Calculated properties

Task: estimate the rigid-ion Morse (force field) result for scrutinyite-type tin dioxide (+2.4% strain along the [001] axis, no transverse cell relaxation).
Answer: energy relative to the unstrained structure 7.650 meV/atom and σ_uniaxial (tensile > 0) 8.464 GPa

Task: estimate the r2SCAN+D3(BJ) result for Ta5S8 (space group C2/m) (+1.6% equibiaxial strain in (100)).
Answer: maximum first-shell bond length around sulfur 2.540 Å and (100) out-of-plane strain -0.915 %

Q: What does DFT (PBEsol) give for Fe2Co3Ga (space group P-3m1)?
A: The average volume per atom is 11 Å3/atom.

Task: estimate the DFT-LDA result for Li6AsBi (space group P-6m2) (remark: without LO-TO splitting).
Answer: top zone-centre optical mode 470 cm-1

Task: estimate the GW (G0W0@PBE) result for ordered Cs0.5K0.5TiO6I (space group C2) (+2.4% equibiaxial strain in (001)).
Answer: calculated E_g 4.3 eV

Q: What does DFT (r2SCAN) give for ZrNi3Ge2Si2 (space group Pm)?
A: The E_f is -0.3 eV per atom.

Q: What does vdW-DF3-opt1 give for C28H14S2 (space group P-1) (remark: doubtful: it includes the strain energy of another functional's geometry)?
A: The E_f is 0.0 eV per atom.

Task: estimate the hybrid DFT (HSE06) result for CsAgO (space group I4/mmm) (cell parameters taken from CsAuO).
Answer: bulk modulus 23 GPa

Q: What does hybrid DFT (HSE06) give for ordered CdHf0.5Ti0.5O3 (space group R3) (+1.5% uniaxial strain parallel to [0001])?
A: The calculated minimum direct band gap is 4.671 eV, the energy relative to the unstrained structure is 1.259 meV/atom and the σ_uniaxial (tensile > 0) is 2.429 GPa.

Task: estimate the rVV10 result for Hf2VS2Se4 (space group P-3m1) (+0.8% uniaxial strain parallel to [0001]).
Answer: average volume per atom 23 Å3/atom

Q: What does DFT (PBEsol) give for cobalt (Co) (space group Im-3m)?
A: The average volume per atom is 11 Å3/atom.
Experimentally, Co (Fm-3m) has a volume of 11.13 Å³/atom (diffraction).

Q: What does HSE06+D3 give for silicon tetrachloride (SiCl4) (space group I-43m) (pressurized to 1.5 GPa)?
A: The average electron effective mass is 0.65 m_e.

Task: estimate the DFT (PBEsol) result for RuRhCo6 (space group Pmm2) (-2% biaxial strain in the (001) plane).
Answer: net spin moment 1.1 μ_B/atom

Task: estimate the AM05 result for Rb2NbI6 (space group Fm-3m).
Answer: bulk modulus 10 GPa

Q: What does DFT (PBEsol) give for cubic LaTiO3 (space group Pm-3m) (at 4 GPa)?
A: The near-Fermi-level density of states (DOS, window half-width ≈ 0.2 eV) is 0.384 states/eV per atom.

Task: estimate the r2SCAN+rVV10 result for V6WFe (space group Amm2).
Answer: average volume per atom 13 Å3/atom